DFT results

With rev-vdW-DF2, we obtain for ZrSn3S5Te3 in P3m1 a volume of 26.2 Å3/atom.
With PBEsol+DMFT, we obtain for tetragonal CoNi6Ga in P4/mmm a long-time d-shell moment in the paramagnet (maximum over sites) of 1.346 μB, a maximum equal-time d-shell moment of 1.774 μB and a quasiparticle mass enhancement of 2.631.
Calculations on tetragonal Ti2V2SiGe in I4mm with PET-OMat-S (machine-learned potential) yield a C44 of 76.39 GPa and a Poisson's ratio (Voigt–Reuss–Hill average) of 0.323.
Calculations on hexagonal Cs4K2SbP in P-6m2 (+2% uniaxial strain parallel to [0001]) with r²SCAN yield a volume of 47.2 Å3/atom.
Calculations on orthorhombic Mg2VO3 in Immm (+1% uniaxial strain parallel to [010]) with PET-OMat-S+D3(BJ) (machine-learned potential) yield a volume of 9.8 Å3/atom.
Calculations on trigonal Ag5Al3 in P3m1 with PET-OMat-S (machine-learned potential) yield a G_Hill of 21.92 GPa, a Hill Young's modulus E_H of 60.46 GPa, a C11 of 107.9 GPa, a C12 of 72.59 GPa, a C13 of 61.26 GPa and a C33 of 150.3 GPa.
Calculations on rhombohedral MoAl5 in R-3c with HSE06 yield a formation enthalpy of -0.27 eV/atom.
Calculations on monoclinic MgSbTe2Cl in C2/m with evGW@r2SCAN yield a computed direct band gap of 2.316 eV.
With HSE06+D3(BJ), we obtain for monoclinic TiVPtS6 in Cm a net magnetization of 0.11 μ_B/atom.
With optPBE-vdW, we obtain for Ag4HgGe2Te7 in Cc a computed energy gap of 0.00 eV.
With r²SCAN, we obtain for 4H-germanium carbide in P63mc (-4.5% uniaxial strain parallel to [0001]) (remark: without LO-TO splitting) a highest-frequency Γ mode without LO–TO splitting of 849 1/cm.
Calculations on orthorhombic AlGaB4 in Immm with TM yield a D(E) averaged from about 0.4 eV below to about 0.4 eV above E_F of 0.139 states/eV per atom.
Calculations on tetragonal FeBiO4 in I41/a (at 1.5 GPa) with HSE06 (remark: doubtful: the run may have ended in a false, metastable or unconverged electronic or spin state) yield a D(E) averaged from about 0.4 eV below to about 0.4 eV above E_F of 0.093 states/eV per atom, a DOS spin polarization near E_F of -44.07 % and a maximum spin magnetic moment on a single atom of 3.089 μB.
Calculations on Ca4MgTe5 in R-3m (at 1.5 GPa) with HSE06 yield a lattice parameter a of 4.395 Å, a lattice constant c of 54.00 Å, a D_calc of 4.537 g/cm3, a mean nearest-neighbour distance of 3.094 Å, a d_min(Te–first shell) of 2.994 Å and a longest Te–neighbour distance in the first coordination sphere of 3.157 Å.
Calculations on SnGeSi2O8 in Pm (on the lattice of TiGeSi2O8) with PBEsol yield a directionally averaged hole effective mass (harmonic mean) of 1.338 m_e.
Calculations on orthorhombic BaGa2B2O7 in Cmcm ((001) in-plane biaxial strain of -3%) with HSE06 yield a longest Ba–neighbour distance in the first coordination sphere of 2.693 Å and a (001) out-of-plane strain of 2.305 %.
With HSE06, we obtain for cubic SiC2N4 in Pn-3m a volume of 20.9 Å3/atom.
With r²SCAN, we obtain for tetragonal Au5AgSb in P4/mmm ((100) in-plane biaxial strain of -4.5%) a D(E) averaged from about 0.2 eV below to about 0.2 eV above E_F of 0.344 states/eV per atom and an average in-plane stress (tensile positive) of -4.959 GPa.
Calculations on orthorhombic Hf5ZrC2P2 in Amm2 ((100) in-plane biaxial strain of +1.5%) with HSE06 yield a computed energy gap of 0.00 eV.
With HSE06+D3, we obtain for α-nitrogen (N) (at 2 GPa) (remark: doubtful: the pseudopotential, basis or grid may have caused an error) a computed direct band gap of 9.202 eV. In the lab, N2 (Pa-3) shows an optical gap of 8.5 eV (film, 6 K, VUV absorption).
With r²SCAN, we obtain for hexagonal ZrNi7 in P-6m2 a C13 of 142.6 GPa, a C33 of 306.1 GPa, a C44 of 53.95 GPa, a maximum spin magnetic moment on a single atom of 0.695 μB, a Poisson's ratio (Voigt–Reuss–Hill average) of 0.364 and a longitudinal wave velocity of the polycrystalline aggregate of 5.511 km/s.
With HISS, we obtain for cubic Au2CuIn in Fm-3m a D(E) averaged from about 0.2 eV below to about 0.2 eV above E_F of 0.209 states/eV per atom and a mean Fermi velocity ⟨v_F⟩ of 16.72 10⁵ m/s.
Calculations on monoclinic Mg3SnGe5P6 in Cm with HSE06 (remark: doubtful: it includes the strain energy of another functional's geometry) yield a formation enthalpy of -0.16 eV/atom.
With PBEsol, we obtain for rhombohedral Hg4SrAs2 in R-3m a volume of 24.4 Å3/atom.